crystal & space group & method & V/N [A^3/atom] & measured \\
\hline
H₃ISr₂ & P3̄m1 & DFT-LDA & 18.2 & - \\
FeB-type HfSi & Pnma & PET-MAD-S 1.6 (machine-learned potential) & 16.9 & volume 16.97 Å³/atom (diffraction) \\
Li₂NbO₆Ta & R3̄ & PET-MAD-S 1.6 (machine-learned potential) & 10.6 & - \\
Al₂HfO₆Sr & P4/mmm & MACE-MPA-0 (machine-learned potential) & 10.3 & - \\